monoclinic lithium niobate (LiNbO₃) (Pm) by r²SCANh => calculated widest gap near the Fermi level 3.202 eV, calculated gap between filled and empty levels 3.202 eV; vs measured: LiNbO3 (R3c): optical gap 3.72 eV (single crystal, undoped)
Fe4Pd4Ni5 (I4/m) by PET-OMat-S (machine-learned potential) => elastic constant C44 99.65 GPa, Poisson's ratio (Hill average) 0.337, longitudinal speed of sound in a polycrystal 5.146 km/s, transverse speed of sound in a polycrystal 2.549 km/s, elastic Debye temperature 365.3 K
tetragonal vanadium monoxide (VO) (P4/nmm), (100) slab, 4.2 Å thick by HISS (remark: doubtful: it includes the strain energy of another functional's geometry) => surface energy 1.13 J/m²
ScCoCuIn (F-43m), neutral Co-on-In antisite, 32-atom cell, from the pure elements by MACE-MPA-0 (machine-learned potential) => formation energy 0.89 eV
TiVCoAl (F-43m), (110) surface, 4.2 Å film by DFT (PBEsol) => magnetic moment 0.75 μB per atom
tetragonal RuCo₃CuAl₃ (P4mm), neutral point defect Ru_Al (next to 8 Al, 4 Co, 1 Cu and 1 Ru), 32-atom supercell, elemental reference states by DFT (PBEsol) => formation energy 0.99 eV
monoclinic ordered PtTe₀.₃₇₅Se₀.₆₂₅ (Cm) by SG4 (remark: doubtful: it includes the strain energy of another functional's geometry) => formation energy -0.30 eV per atom
rhombohedral Hf₂MnCo₃ (R-3m) by hybrid DFT (HSE06) => calculated band gap 0.00 eV
InGaAs2 (P-4m2), neutral Ga vacancy, 32-atom cell, from the pure elements by PET-OMat-S (machine-learned potential) => formation energy 2.94 eV
orthorhombic Cr₂WPt (Ama2) by optB86b-vdW (remark: doubtful: it includes the strain energy of another functional's geometry) => energy of mixing from Cr3Pt and W3Pt in the Pm-3n structure 11.16 meV/atom
orthorhombic HfZr₃InBi (Amm2) by DFT (r2SCAN) => volume 22.8 Å³ per atom
RbNaSe (P4/nmm), (100) surface, 12.0 Å film by HSEsol => calculated smallest direct gap 2.522 eV
tetragonal iron trigallide (FeGa₃) (P4₂/mnm), point defect Pt_Fe, site fraction 1/8 by DFT (PBEsol) => substitution energy -0.25 eV
orthorhombic Ti₁₂InSn₃ (Pmmm), neutral point defect V_Ti (site 4 of 5), 32-atom supercell, elemental reference states by r²SCAN+SOC => formation energy 1.76 eV
SrMgAg (Pnma), (100) surface, 7.7 Å film by DFT-LDA (remark: doubtful) => density of states within about 0.2 eV of the Fermi level 0.612 states/eV per atom
Fe2PdNi (I4/mmm) by hybrid DFT (HSE06) => calculated band gap 0.00 eV
YCuIn5 (P4/mmm), neutral In-on-Cu antisite, 28-atom cell, from the pure elements by DFT (r2SCAN) => formation energy 1.01 eV
NbW (Cmmm), (010) surface, 11.3 Å film by LDA+SOC => work function 4.84 eV
hexagonal cadmium oxide (CdO) (P6₃/mmc) by hybrid DFT (HSE06) => volume 15.3 Å³ per atom; vs measured: CdO (Fm-3m): volume 12.95 Å³/atom (diffraction)
monoclinic MoRuGe₂ (P2₁) by DFT (r2SCAN) => mean distance from Ru to its 13 nearest neighbours 2.810 Å, mean distance from Mo to its 13 nearest neighbours 2.811 Å
tetragonal Sr₂Ca₂Mg (I4/mmm), (110) slab, 11.7 Å thick by DFT (r2SCAN) => mean distance to the nearest neighbour 3.587 Å, distance between the film's outermost nuclei 9.074 Å, shortest distance between two atoms 3.464 Å
CdZn2HgS3Se (P1) by Stillinger-Weber (force field) => transverse speed of sound in a polycrystal 2.301 km/s, elastic Debye temperature 269.7 K
hexagonal LaAl₃Ge₂ (P6₃/mmc), point defect Si_Al (7-fold site), site fraction 1/18 by PET-OMat-S (machine-learned potential) => substitution energy 0.45 eV
Heusler ScPt₂In, (110) slab, 4.6 Å thick by DFT (r2SCAN) => surface energy 1.16 J/m²